Computed values

As measured, the (110) surface of NiAl (Pm-3m) has a work function of 4.81 eV (CsCl structure (B2), (110) face, photoemission low-energy cutoff). When the CsCl-type NiAl(110) surface (8.1 Å film) is calculated with DFT (r2SCAN), the workfunction is 4.85 eV.

When the hexagonal AuAg(11-20) surface in P-6m2 (5.8 Å film) is calculated with PBEsol+D3(BJ), the workfunction is 4.67 eV.